Computed values

Compound & Space group & Case & measured & Theory & Remark & Result \\
\hline
CsTi21AlSn6Bi4 & Amm2 & - & - & r2SCAN+rVV10 & - & enthalpy of formation -0.34 eV atom⁻¹ \\
intermetallic YAu3(100) surface & Pmmn & - & - & r2SCAN & - & WF 4.10 eV \\
LiCu3MgSi2S7 & Cc & - & - & r2SCAN & - & theoretical min. direct gap 0.69 eV \\
Li6La2Al6Ti2O19 & R-3 & - & - & r2SCAN+U & - & mean atomic volume 9.7 A^3/atom \\
Hf4Ta2TlPbB8 & Pmm2 & - & - & r2SCAN & - & enthalpy of formation -0.75 eV atom⁻¹ \\
Mg3V3O8 & R-3m & - & - & r2SCAN & - & shear modulus μ 73 GPa; E-modulus 191 GPa \\
Ca5In2Pb13 & P4/m & - & - & r2SCAN & - & enthalpy of formation -0.40 eV atom⁻¹ \\
Ca3CdSe4 (calcium cadmium selenide) & Pm-3m & - & - & r2SCAN+rVV10 & - & shear modulus μ 35 GPa; E-modulus 88 GPa \\
scandium molybdate & Pbcn & - & - & r2SCAN & - & mean atomic volume 18.2 A^3/atom \\
Pb3Hf5Si8O32 & P-4m2 & - & - & r2SCAN+rVV10 & - & enthalpy of formation -2.92 eV atom⁻¹ \\
intermetallic NbMnCo2 & P4/mmm & - & - & r2SCAN & - & mean energy for a set of vacant lattice sites 2.22 eV \\
intermetallic VNiPt2(101) surface & Pmmn & nonmagnetic calculation & - & r2SCAN & - & WF 4.36 eV \\
AlSiAs & P3m1 & - & - & r2SCAN & - & shear modulus μ 49 GPa; E-modulus 122 GPa \\
Sc2Te2Se & C2/c & - & - & r2SCAN+rVV10 & - & mean atomic volume 28.1 A^3/atom \\
Mg6Pd5HfBr36 (magnesium palladium hafnium bromide) & P321 & - & - & r2SCAN & - & density 4.33 g cm⁻³; energy relative to the most stable decomposition products 2 meV per atom; E_coh 2.75 eV atom⁻¹ \\
YTaNb26V26C54 & P-3m1 & - & - & PBEsol & - & density 7.16 g cm⁻³; energy relative to the most stable decomposition products 99 meV per atom; electronic DOS g(EF) 0.46 per eV per atom \\
ZnO & P63/m & - & ZnO (P63mc): volume = 11.90 Å³/atom (293 K, diffraction) & HSE06 & - & mean atomic volume 14.4 A^3/atom \\
intermetallic Mg5Rh2Pd & P4mm & - & - & r2SCAN & - & density 5.45 g cm⁻³; energy relative to the most stable decomposition products 8 meV per atom; E_coh 3.44 eV atom⁻¹; electronic DOS g(EF) 0.32 per eV per atom \\
CuTcAsO7 & P-1 & - & - & r2SCAN+U+rVV10 & - & mean atomic volume 12.1 A^3/atom \\
Lu12Zr11PO41N & Cm & - & - & HSEsol & - & mean atomic volume 15.2 A^3/atom \\
thallium metavanadate & Pc & - & - & r2SCAN & - & enthalpy of formation -2.09 eV atom⁻¹ \\
Mg3Ga3N5 (magnesium gallium nitride) & R3m & (0001) face & - & r2SCAN & may be polar & specific surface energy 1.70 J/m^2 \\
LiMgSb (lithium magnesium antimonide) & P6_3mc & (10-10) face & - & r2SCAN+rVV10 & - & ionization potential (IP) 4.07 eV \\
V2W13MoSnAs & I4mm & - & - & r2SCAN & - & density 15.82 g cm⁻³; E_coh 6.96 eV atom⁻¹; electronic DOS g(EF) 0.426 per eV per atom \\